NaBaEuSi3O9 (P212121): theory against experiment

### Volume
| source | value | notes |
|---|---|---|
| lab | 13.52 Å³/atom | 293 K, diffraction |
| r²SCAN | 13.55 Å³/atom | calculated |